Computed values

tetragonal ZrO2 by SevenNet-0 (machine-learned potential) → mean atomic volume 11.8 A^3/atom; vs experimental value: volume = 11.13 Å³/atom (diffraction)